DFT results

ordered CdS0.75Te0.25 (space group Pmm2)
functional: LDA
volume: 26.4 Å³/atom

CsRbMnHgF6 (space group F-43m)
functional: GGA-PBE
volume: 21.7 Å³/atom

titanium ruthenium oxide TiRu3O8 (space group Immm)
functional: GGA-PBE
volume: 10.7 Å³/atom

In2SbBi (space group P21/m)
functional: GGA-PBEsol
volume: 28.2 Å³/atom

scandium aluminate (ScAlO3) (space group R3c)
functional: GGA-PBE
volume: 10.1 Å³/atom
experimental value: ScAlO3 (Pnma): volume 9.30 Å³/atom (diffraction)

titanium monoxide (TiO) (space group P-6m2)
functional: GGA-PBEsol
volume: 9.4 Å³/atom
experimental value: TiO (Fm-3m): volume 9.89 Å³/atom (diffraction)

ZrTiSi2 (space group Pmn21)
functional: PET-OMat-S (machine-learned potential)
volume: 16.4 Å³/atom

lead aluminum gallium oxide PbAlGaO4 (space group Cc)
functional: GGA-PBEsol
volume: 14.6 Å³/atom

hcp hafnium (space group P63/mmc)
functional: GGA-PBEsol
volume: 21.5 Å³/atom
experimental value: volume 22.35 Å³/atom (diffraction)

AuIn4 intermetallic (space group Ccce)
functional: SevenNet-0 (machine-learned potential)
volume: 25.6 Å³/atom

ordered Nb0.75Ta0.25Al2 (space group Cm)
functional: GGA-PBEsol
volume: 15.9 Å³/atom

wurtzite InN (space group P63mc)
functional: PET-OMat-S (machine-learned potential)
volume: 16.1 Å³/atom
experimental value: volume 15.39 Å³/atom (diffraction)

ordered PdSn0.5Ge0.5 (space group Pmn21)
functional: SevenNet-0 (machine-learned potential)
volume: 18.3 Å³/atom

aluminum (Al) (space group Fm-3m)
functional: PET-MAD-S 1.6 (machine-learned potential)
volume: 15.9 Å³/atom
experimental value: volume 16.60 Å³/atom (diffraction)

Si2CGe (space group R3m)
functional: MACE-MPA-0 (machine-learned potential)
volume: 15.7 Å³/atom

cesium thallium tin chloride CsTlSnCl6 (space group F-43m)
functional: WC
volume: 28.6 Å³/atom

Si3As4 (space group P-43m)
functional: GGA-PBE
volume: 22.1 Å³/atom

FeCoPt2 intermetallic (space group Pmmm)
functional: PET-OMat-S (machine-learned potential)
volume: 13.1 Å³/atom

ordered Ga1.5In0.5O3 (space group P1)
functional: MACE-MPA-0 (machine-learned potential)
volume: 12.2 Å³/atom

GeSiC2 (space group I-42d)
functional: SevenNet-l3i5 (machine-learned potential)
volume: 11.3 Å³/atom

ordered PbSe0.25S0.75 (space group Pm-3m)
functional: SevenNet-0 (machine-learned potential)
volume: 27.8 Å³/atom

germanium dioxide (GeO2) (space group P6422)
functional: GGA-PBE
volume: 16.8 Å³/atom
experimental value: GeO2 (P42/mnm): volume 9.21 Å³/atom (diffraction)

akimotoite (magnesium metasilicate) (space group R-3)
functional: SevenNet-l3i5 (machine-learned potential)
volume: 9.1 Å³/atom
experimental value: volume 8.75 Å³/atom (diffraction)

BaCd2CTe (space group P3m1)
functional: GGA-PBE
volume: 26.5 Å³/atom